First-principles data

A 2D sheet of Mg2SiSe6S (+1.5% biaxial strain in its plane) was studied in r²SCAN (remark: doubtful: the cells may differ in a second way, such as a distortion that only some of them made, so their differences needn't come from the stated change), where its electron affinity (EA) equals 5.23 eV.
Within HSE06@PBE, AsB3O6 (C2, No. 5) (+1% uniaxial strain along [001]) is found to have a calculated band-gap energy of 6.12 eV.
Cs2InGaSe4 (I-42m, No. 121) was studied in PBEsol (remark: doubtful), where its conduction-band effective mass equals 0.23 m0.
Co2MnNi3O8 (R-3m, No. 166) was studied in PBE+U, where its average volume per atom equals 10.3 Å3/atom.
GaAlN2 (R-3m, No. 166) (+1% biaxial strain in the (0001) plane) was studied in PBEsol, where its cell parameter a equals 2.955 Å, its c-axis lattice parameter equals 14.29 Å, its mass per unit volume equals 5.749 g/cm^3, its avg. NN distance r_NN equals 2.067 Å, its minimum distance from N to its nearest neighbors equals 2.053 Å and its maximum distance from N to its first-shell neighbors equals 2.109 Å.
Within r²SCAN, a 2D sheet of gallium(II) sulfide is found to have a lowest zone-centre optic mode frequency (negative when imaginary) of 73.29 1/cm.
YIn2N3 (P-3m1, No. 164) was studied in PBE, where its isotropic shear modulus μ (Hill approximation) equals 84.39 GPa, its Young's modulus (Voigt–Reuss–Hill average) equals 214.5 GPa, its C11 equals 298.5 GPa, its C12 equals 97.11 GPa and its C13 equals 80.48 GPa.
Cu2NiSn (Amm2, No. 38) was studied in PBE (remark: doubtful: it includes the strain energy of another functional's geometry), where its formation energy from the elements equals -0.04 eV per atom. As measured, Cu2NiSn (alloy, Fm-3m) has a formation enthalpy of -56.39 kJ/mol, or -0.1461 eV/atom (298 K, tin solution drop calorimetry).
In2SbAs (Cm) (Cm order) was studied in PBE+D4, where its formation energy from the elements equals -0.11 eV per atom.
A sheet of InNbS3 (-0.75% biaxial strain in its plane) was studied in PBE (remark: doubtful), where its electron work function equals 4.26 eV.
titanium (Fm-3m, No. 225) (-1.5% biaxial strain in the (110) plane) was studied in LDA, where its density of electronic states g(E) within roughly 0.2 eV on either side of the Fermi level equals 1.717 states/eV per atom and its average Fermi velocity equals 3.475 10⁵ m/s.
EuZnSi (Immm, No. 71) (-0.8% biaxial strain in the (100) plane) was studied in PBEsol, where its calculated band-gap energy equals 0.00 eV.
Within r²SCAN, Pt (Fm-3m) (-1.5% biaxial strain in the (001) plane) is found to have an average volume per atom of 15.3 Å3/atom. Experimentally, unstrained Pt (Fm-3m) has a volume of 15.08 Å³/atom (diffraction).
TiCu (R-3m) was studied in EAM (force field) (remark: doubtful: it relaxed to a cell whose proportions differ from the given one's by over 8%), where its average volume per atom equals 15.0 Å3/atom. Measurements on TiCu (P4/mmm) find a volume of 14.08 Å³/atom (diffraction).
Within r²SCAN, ZrWN2 (R-3m, No. 166) is found to have a density of electronic states g(E) within roughly 0.2 eV on either side of the Fermi level of 0.443 states/eV per atom.
Within PBE, NiAs-type molybdenum mononitride (P63/mmc, No. 194) (-4.5% uniaxial strain along [1-100]) is found to have a density of electronic states g(E) within roughly 0.2 eV on either side of the Fermi level of 0.504 states/eV per atom, an average Fermi velocity of 6.544 10⁵ m/s, a strain energy E_s of 32.56 meV atom⁻¹ and a uniaxial stress (tension positive) of -23.28 GPa.
Within PBE, Ba3TaTi2O9 (P4/mmm, No. 123) is found to have a formation energy from the elements of -3.05 eV per atom.
δ-niobium nitride was studied in PET-MAD-S 1.6 (machine-learned potential), where its formation energy from the elements equals -1.13 eV per atom. As measured, NbN (phase not stated) has a formation enthalpy of -237.7 kJ/mol (298 K).
Within PBE, LaGdV2O6 (P4/mmm, No. 123) (remark: not the ground state; doubtful) is found to have a magnetic moment per atom of 0.89 Bohr magnetons per atom.
Within LDA, Ti2MoGeSi5 (Cm, No. 8) (on the lattice of MoW2GeSi5) is found to have a calculated band-gap energy of 0.00 eV.
HgP2 (P43212, No. 96) was studied in PBEsol, where its mass per unit volume equals 6.418 g/cm^3, its avg. NN distance r_NN equals 2.282 Å, its cell parameter a equals 5.259 Å, its c-axis lattice parameter equals 19.65 Å and its mean distance d_avg of the 4 nearest atoms from the Hg site equals 2.551 Å.
Within PET-OMat-S (machine-learned potential), RhCo6Ni5 (P3m1, No. 156) is found to have a C44 of 73.07 GPa.
NiO (I-4m2) was studied in PBE (remark: not the ground state), where its average volume per atom equals 11.0 Å3/atom. In experiments on NiO (Fm-3m), the volume is 9.08 Å³/atom (diffraction).
aluminum antimonide (Cmcm, No. 63) (+3% uniaxial strain along [010]) was studied in r²SCAN+D3(BJ)+SOC (remark: doubtful: it relaxed to a cell whose proportions differ from the given one's by over 8%), where its density of electronic states g(E) within roughly 0.2 eV on either side of the Fermi level equals 0.382 states/eV per atom, its strain energy E_s equals 1.880 meV atom⁻¹ and its uniaxial stress (tension positive) equals 1.133 GPa.